Calculations on AuGaSe2 (P-4m2) with PBEsol yield a volume of 24.3 Å³ per atom.
With r2SCAN+D3(BJ), we obtain for 1T-NbTe2 (P-3m1) (-2.4% uniaxial strain along [11-20]) a volume of 26.6 Å³ per atom. Measurements on unstrained NbTe2 (C2/m) find a volume of 26.20 Å³/atom (diffraction).
Calculations on orthorhombic MnZn6 (Cmmm) with PBEsol yield a volume of 14.5 Å³ per atom.
With PBEsol, we obtain for Mg2Cu3ZnS6 (P2/m) a volume of 15.6 Å³ per atom.
Calculations on orthorhombic Ta3Ru3Pd2 (Pmmm) ((100)-plane biaxial strain: -2.25%) with PBEsol yield a volume of 14.7 Å³ per atom.
Calculations on tetragonal LiNbCoAl (P42/mmc) with PBEsol yield a volume of 13.1 Å³ per atom.
Calculations on MnSi2 (Fm-3m) with OFR2 yield a volume of 13.8 Å³ per atom.
With PET-OMat-S (machine-learned potential), we obtain for tetragonal CoPt2Ni5 (I4/mmm) (under uniaxial strain of -0.75% in the [001] direction) a volume of 12.1 Å³ per atom.